{"compound": "AlB2-type TiB2", "method": "PBEsol", "Debye temperature derived from elastic moduli [K]": 1235, "experiment": "Debye temperature = 1024 K"}
{"compound": "BeZnSeTe", "space_group": "P3m1", "system": "biaxially strained by -1.5% in the (0001) plane", "method": "PBEsol", "atomic volume [Å³/atom]": 21.6}
{"compound": "KNO3", "space_group": "R3m", "system": "under an applied pressure of 8 GPa", "method": "PBEsol", "lattice constant a [Å]": 5.251, "lattice parameter c [Å]": 7.260, "ρ_calc [g cm⁻³]": 2.905, "mean distance to the closest neighbouring atom [Å]": 1.529, "shortest center-to-vertex distance in the O coordination polyhedron [Å]": 1.255, "distance from oxygen to the furthest atom in its first coordination sphere [Å]": 1.255, "experiment": "KNO3 (R3m) at ambient pressure: a = 5.487, c = 9.156 Å (diffraction); KNO3 (niter, orthorhombic, Pnma) at ambient pressure: density = 2.1 g/cm³"}
{"compound": "rock-salt BaSe", "space_group": "Fm-3m", "system": "+2% biaxial strain in the (001) plane", "method": "SCAN", "atomic volume [Å³/atom]": 38.1, "experiment": "unstrained BaSe (Fm-3m): volume = 35.94 Å³/atom (diffraction)"}
{"compound": "TaWTiRu", "space_group": "F-43m", "system": "constrained to the TaWMoRu lattice", "method": "r2SCAN", "electron-phonon interaction constant lambda": 0.264, "electronic mean free path at T = 300 K [nm]": 12.63}
{"compound": "wurtzite GaN", "space_group": "P63mc", "system": "-1% uniaxial strain along [0001]", "method": "PBE", "atomic volume [Å³/atom]": 11.7, "experiment": "unstrained GaN (P63mc): volume = 11.52 Å³/atom (diffraction)"}
{"compound": "Ti2MoCN2", "space_group": "I4mm", "method": "PET-OMat-S (machine-learned potential)", "atomic volume [Å³/atom]": 10.0}
{"compound": "TaNb2C3", "space_group": "P-3m1", "method": "PBE", "formation enthalpy [eV per atom]": -0.66}